1. VRh<sub>2</sub> in Cmcm, No. 63: r2SCAN+rVV10 calculated band gap 0.0 eV
2. ordered In<sub>0.25</sub>Ga<sub>0.5</sub>Al<sub>0.25</sub>P in P3m1, No. 156, on the lattice of InGa2AlAs4: HSE calculated band gap 1.5 eV
3. Au<sub>5</sub>Cu in P4/mmm, No. 123: LAK calculated band gap 0.0 eV
4. PdAuO<sub>2</sub> in P2/m, No. 10: GGA-PBEsol calculated band gap 0.0 eV
5. In<sub>6</sub>N<sub>3</sub>S<sub>2</sub>O in C2/m, No. 12: r²SCAN calculated band gap 0.0 eV
6. HfZrAg10 in I4/mmm: GGA-PBEsol calculated band gap 0.0 eV
7. ScGaAl2N4 in P4mm: HSE calculated band gap 1.9 eV
8. ordered AgIn<sub>0.5</sub>Ga<sub>0.5</sub>Te<sub>2</sub> in I-4, No. 82: HSE calculated band gap 1.1 eV [experiment: AgIn0.5Ga0.5Te2 (alloy, I-42d): band gap = 1.12 eV (film, 295 K, optical absorption edge)]
9. GeSi<sub>5</sub> in I-4m2, No. 119, at 2 GPa: HSE calculated band gap 1.1 eV
10. MgZnPb2Br8 in C2/m: HSE06+D3(BJ) calculated band gap 3.4 eV
11. rhombohedral boron nitride, +1% uniaxial strain along [11-20]: DD-RSH-CAM calculated band gap 6.4 eV [experiment: unstrained BN (3-layer polytype, R3m): optical gap = 5.95 eV (8 K, micro-photoluminescence)]
12. RuGa<sub>2</sub> in Fddd, No. 70: HSE calculated band gap 0.6 eV [experiment: band gap = 0.36 eV (polycrystal, 95% dense, Arrhenius fit of resistivity above 500 K)]